Computed values

- monoclinic K2ScSbTeS3 in Pm: DFT (PBEsol) mean high-frequency relative permittivity 8.101, orientationally averaged refractive index in the long-wavelength limit 2.846
- tetragonal ordered Cs0.5Rb1.5Se in P-4m2: DFT (PBEsol) ΔHf -1.06 eV atom⁻¹
- tetragonal Zr2Ti2PbGa in I4mm: PBEsol+DMFT calculated Eg 0.00 eV
- orthorhombic TaCo5 in Cmmm: DFT (PBEsol) V/N 11.3 Å^3/atom
- tetragonal Sr2CaAl in P4mm: HSE06 hybrid DFT density of states within about 0.2 eV of the Fermi energy 0.642 states/eV per atom, Voigt–Reuss–Hill shear modulus 13.60 GPa, modulus of elasticity (Hill average) 33.08 GPa, C11 37.81 GPa, C12 8.15 GPa, C13 14.00 GPa
- BaSrTiNbO6 in F-43m, on the lattice of BaSrZrNbO6: DFT-LDA density of states within about 0.2 eV of the Fermi energy 0.240 states/eV per atom
- trigonal Ca2MgSe3 in P-3m1, in the Ca2MgS3 lattice: r2SCAN meta-GGA mean nearest-neighbour distance 2.743 Å, average nearest-neighbor distance at the 6-coordinate Se site 2.769 Å
- Gd3RbTl2S6 in C2/m: HSE06 hybrid DFT magnetization M 1.75 μB per atom
- rhombohedral RuIr3O8 in R-3: r2SCAN meta-GGA V/N 9.6 Å^3/atom
- trigonal Rb2YScS4 in P-3m1: r2SCAN meta-GGA (remark: without LO-TO splitting) highest optical phonon frequency at Γ 341 cm^-1
- Ni2Ga2Al in P-3m1, -0.5% biaxial strain in the (0001) plane: PET-OMAD-S (machine-learned potential) strain energy 0.565 meV atom⁻¹, average in-plane stress (σxx + σyy)/2 (tensile > 0) -1.348 GPa
- rhombohedral Mg3Ga2O6 in R3m: r²SCAN+D3(BJ)-ATM electron effective mass 0.31 mₑ
- SrCa2As2 in P-3m1: DFT (PBEsol) C13 28.64 GPa, C33 44.24 GPa, C44 32.46 GPa, Voigt-Reuss-Hill Poisson ratio ν_VRH 0.268, polycrystalline longitudinal sound velocity 4.385 km s⁻¹, aggregate shear-wave velocity VS 2.470 km s⁻¹
- tetragonal LaAuGa6 in P4/mmm, at 10 GPa: HSE06 hybrid DFT V/N 18.0 Å^3/atom
- rhombohedral ordered Ga0.5Al0.5N in R3m: G0W0+BSE refractive index at 589 nm including excitonic effects 2.280
- WRh in Pmma, +2.4% biaxial strain in the (010) plane, other dimensions held: r2SCAN meta-GGA (remark: without LO-TO splitting) highest optical phonon frequency at Γ 188 cm^-1
- orthorhombic Ba3SiO in Imma, at 3 GPa: r²SCANh calculated Eg 0.46 eV; vs expt.: Ba3SiO (orthorhombic inverse perovskite, Pnma) at ambient pressure: band gap = 0.62 eV (ceramic, 300 K, diffuse reflectance)
- monoclinic Fe2CoPd3 in P2/m: DFT (PBEsol) ΔHf 0.00 eV atom⁻¹
- C49 TiSi2 in Cmcm, +1% biaxial strain in the (100) plane: r2SCAN meta-GGA V/N 14.4 Å^3/atom; vs expt.: unstrained TiSi2 (Fddd): volume = 14.14 Å³/atom (diffraction)
- cubic ordered PtAl0.25Ga0.75Ge in P-43m, +2% strain along the [001] axis, no transverse cell relaxation: CHGNet 0.3.0 (machine-learned potential) lowest q = 0 optical phonon frequency ν_opt (minus sign if imaginary) -32.99 cm^-1
- hexagonal SrCuAg in P-6m2: r2SCAN meta-GGA density of states within about 0.2 eV of the Fermi energy 0.391 states/eV per atom, direction-averaged Drude plasma frequency 5.269 eV, ħω_p,ab 5.691 eV, Drude plasma energy ħω_p along the c axis 4.302 eV, ρ × λ (directional average) 15.35 10⁻¹⁶ Ω m², in-plane ρλ product 13.38 10⁻¹⁶ Ω m²
- cubic TiFeNiAl in F-43m, (001) plane strained biaxially by +4.5%: DFT (PBEsol) magnetization M 0.00 μB per atom
- triclinic IBrCl2 in P-1: DFT-LDA bulk modulus B0 15 GPa
- Cd4Zn3S6Se in R3m, -0.5% biaxial strain in the (0001) plane: r2SCAN meta-GGA lowest q = 0 optical phonon frequency ν_opt (minus sign if imaginary) 24.01 cm^-1
- tetragonal ordered Mg0.5Zn0.5O in P4/mmm, -1.5% uniaxial deformation along [110]: r2SCAN meta-GGA isotropic average of the lattice thermal conductivity tensor at 300 K 20.67 W/mK, κph(300 K) perpendicular to the c axis 21.74 W/mK, c-axis lattice thermal conductivity at 300 K 18.52 W/mK, directionally averaged lattice thermal conductivity at 300 K without isotope scattering 21.26 W/mK
- triclinic ordered Zn0.5Cd0.5PbP1.5As0.5 in P1: MACE-MPA-0 (machine-learned potential) ΔHf 0.07 eV atom⁻¹
- monoclinic Ca2AlGaO5 in Cm: r2SCAN meta-GGA calculated Eg 3.62 eV
- orthorhombic Rb2MgO2 in Ibam: DFT (PBEsol) εs 14.5
- tetragonal aluminum monoxycarbide (Al2CO) in P-4m2, (001) plane strained biaxially by +2%: r2SCAN meta-GGA cell length a 3.338 Å, c-axis lattice parameter 4.015 Å, crystal density 3.043 g/cm3, mean nearest-neighbour distance 1.939 Å, shortest O–neighbor distance in the first coordination shell 1.965 Å, longest center-to-vertex distance in the O coordination polyhedron 1.965 Å; vs expt.: unstrained Al2CO (wurtzite type, P63mc): density = 3.09 g/cm³ (X-ray density, x-ray diffraction)
- akimotoite (magnesium metasilicate), +1.5% uniaxial deformation along [1-100]: DFT (PBEsol) (remark: without LO-TO splitting) highest optical phonon frequency at Γ 773 cm^-1; vs expt.: unstrained MgSiO3 (R-3): highest zone-centre phonon = 802 cm⁻¹ (powder, 293 K, Raman spectroscopy)
- tetragonal NiPt5Fe2 in I4/mmm: HSEsol calculated Eg 0.00 eV
- rhombohedral LiAuH2 in R-3m: HSE06 hybrid DFT V/N 10.8 Å^3/atom